DFT results

Compound	Space group	System	Functional	Remark	Result	experimental value
orthorhombic caesium peroxide	Immm	biaxially strained by -1.2% in the (001) plane	GLLB-SC	-	theoretical energy gap 4.7 eV	-
Be2C	Fm-3m	-	GW (G0W0@PBE)	-	theoretical energy gap 2.0 eV	-
cubic Cu3AgI4	P-43m	-	PET-OMAD-S (machine-learned potential)	-	transverse sound velocity vt of the polycrystalline aggregate 1.367 km s⁻¹; Debye temperature from elastic constants 151.1 K	-
tetragonal TiSiC2	P-4m2	-	PET-MAD-S 1.6 (machine-learned potential)	without LO-TO splitting	highest phonon wavenumber at q = 0 (without LO–TO splitting) 747 1/cm	-
tetragonal InBN2	P-4m2	-	DFT (PBEsol)	-	cell length a 2.916 Å; lattice parameter c 4.644 Å; crystallographic density Dx 6.459 g cm⁻³; mean nearest-neighbor separation 1.774 Å; smallest first-neighbour distance of indium 2.107 Å; first-shell In bond distance (max.) 2.107 Å	-
tetragonal barium dioxide	-	at a pressure of 7.5 GPa	HSE06@PBE	-	theoretical minimum direct energy gap 3.856 eV	-
Lu2ZrB6	R-3m	-	DFT (PBE)	-	V/N 11 Å^3/atom	-
cubic strontium difluoride	Fm-3m	-	HSE06@PBE	-	theoretical energy gap 9.1 eV	-
tetragonal Ti2HfC2N	I4mm	-	PET-OMat-S (machine-learned potential)	-	V/N 11 Å^3/atom	-
tetragonal GaAl2BN4	I-42m	+1.6% biaxial strain parallel to (100), zero out-of-plane strain	DFT-LDA	-	harmonic mean of the directional hole effective masses 0.602 m₀	-
tetragonal HfRuPtSi2	I-4m2	-	DFT (PBEsol)	-	electronic DOS in a window of about ±0.2 eV centered on the Fermi energy 0.357 states/eV per atom; GH 95.09 GPa; VRH-averaged elastic modulus E 248.5 GPa; C11 327.4 GPa; C12 164.3 GPa; C13 140.9 GPa	-
zinc-blende indium(III) nitride	-	-	DFT (PBEsol)	-	ν (Hill average) 0.327; polycrystalline longitudinal sound velocity 5.460 km s⁻¹; transverse sound velocity vt of the polycrystalline aggregate 2.769 km s⁻¹; Debye temperature from elastic constants 370.4 K	InN (P63mc): Debye temperature = 660 K (calorimetric, fit over narrow temperature range, heat capacity Debye fit)
wurtzite zinc(II) oxide	-	at a pressure of 7.5 GPa	DFT (PBE)	-	electron band mass 0.17 m₀	ZnO (wurtzite, P63mc) at ambient pressure: electron mass = 0.27 m_e
tetragonal BaPbMo2O8	I-4	-	PET-OMAD-S (machine-learned potential)	-	GH 21.10 GPa; VRH-averaged elastic modulus E 57.08 GPa; Γ-point frequency of the computational cell's topmost phonon branch 865.3 1/cm; BaMoO4–PbMoO4 mixing energy (I41/a endmembers as reference) 5.534 meV per atom; ν (Hill average) 0.353; polycrystalline longitudinal sound velocity 3.963 km s⁻¹	-
fcc platinum	-	-	r2SCAN meta-GGA	-	V/N 15 Å^3/atom	volume = 15.08 Å³/atom (diffraction)
SrCuP	P63/mmc	on the lattice of CaCuP	PW91	doubtful	electronic DOS in a window of about ±0.2 eV centered on the Fermi energy 0.056 states/eV per atom	-